Calculated properties

Crystal, Space group, Case, Theory, Remark, Highest phonon wavenumber at q = 0 (without LO–TO splitting) [cm⁻¹], lab value
In₃Al₄P₇, R3m, "+3.6% strain along the [1-100] axis, no transverse cell relaxation", PBEsol, without LO-TO splitting, 447, -
NaInTe₂, I-42d, -, optB88-vdW, without LO-TO splitting, 181, -
BaAs₂Sb, C2/m, -, r²SCAN, without LO-TO splitting, 235, -
BiSbAs₂, R3m, "+1% strain along the [1-100] axis, no transverse cell relaxation", LDA, without LO-TO splitting, 209, -
CsVS₃, C222₁, -, PET-OMat-S (machine-learned potential), without LO-TO splitting, 495, -
In₃BN₂P₂, P-4m2, (001)-plane biaxial strain: +0.75%, r²SCAN, without LO-TO splitting, 640, -
antiperovskite Sr₃SnO, -, -0.8% [001] uniaxial strain, AM05, without LO-TO splitting, 256, -
chalcopyrite CuInTe₂, -, "-3% strain along the [100] axis, no transverse cell relaxation", PBEsol, without LO-TO splitting, 195, -
Mg2Pb3S3Se2, R-3m, "+2% biaxial strain in the (10-10) plane, other dimensions held", MACE-MPA-0 (machine-learned potential), without LO-TO splitting, 278, -
Heusler FeCo₂Ga, -, +0.75% [111] uniaxial strain, CHGNet 0.3.0 (machine-learned potential), without LO-TO splitting, 152, -
BaCdAl2Si, Imm2, -, PET-MAD-S 1.6 (machine-learned potential), without LO-TO splitting, 331, -
CsScHgBr₆, P312, at 1 GPa, r²SCAN, without LO-TO splitting, 251, -
MoPd₃, I4/mmm, -, PBEsol, without LO-TO splitting, 226, -
AgInSe₂, R-3m, (11-20)-plane biaxial strain: +0.75%, MACE-MPA-0 (machine-learned potential), without LO-TO splitting, 141, "unstrained AgInSe2 (I-42d): highest zone-centre phonon 219 cm⁻¹ (single crystal, polarised far-infrared reflectivity at room temperature)"
ZnHfSb, P4/nmm, -, HSE06, without LO-TO splitting, 192, -
Y₂ScMg, P4mm, -, HSE06, without LO-TO splitting, 245, -